Q: What does HSE give for Ti3Ta2C4 in #12?
A: The calculated energy gap is 0.00 eV.

Q: What does GFN1-xTB (tight binding) give for Pt5Se2S2 in #7?
A: The calculated energy gap is 0.00 eV.

Q: What does HSE give for Ag2HfP2 in #12 (remark: doubtful)?
A: The calculated energy gap is 0.22 eV.

Task: estimate the PBEsol+DMFT result for Zr3NbTi2Ge4 in #38.
Answer: calculated energy gap 0.00 eV

Task: estimate the HSE result for the (10-10) facet of Y3Ni2AuIn3 in #189 (19.5 Å thick).
Answer: calculated energy gap 0.00 eV

Q: What does r2SCAN+D3(BJ) give for the (11-20) facet of Rb2LiRhH6 in #164 (5.9 Å thick)?
A: The calculated energy gap is 3.25 eV.

Q: What does HSE12 give for Ag2Sn2SiGeSe8 in #5?
A: The calculated energy gap is 0.00 eV.

Q: What does HSE give for the (1 0 0) facet of In2GaAl2As5 in #5 (9.2 Å thick)?
A: The calculated energy gap is 1.44 eV.

Task: estimate the HSE12s result for Ba2Cu2SO3 in #69.
Answer: calculated energy gap 0.00 eV

Task: estimate the LDA (VWN) result for chalcopyrite magnesium silicon arsenide.
Answer: calculated energy gap 1.14 eV
In experiments on MgSiAs2 (I-42d), the band gap is 1.83 eV.

Task: estimate the HISS result for the (1 0 0) facet of Ag3Sn in #44 (9.4 Å thick).
Answer: calculated energy gap 0.00 eV
Experiment gives bulk Ag3Sn (Pmmn) a band gap of 0 eV (a metal, no gap).

Q: What does HSE give for Fe2CoPtB2 in Fmm2?
A: The calculated energy gap is 0.00 eV.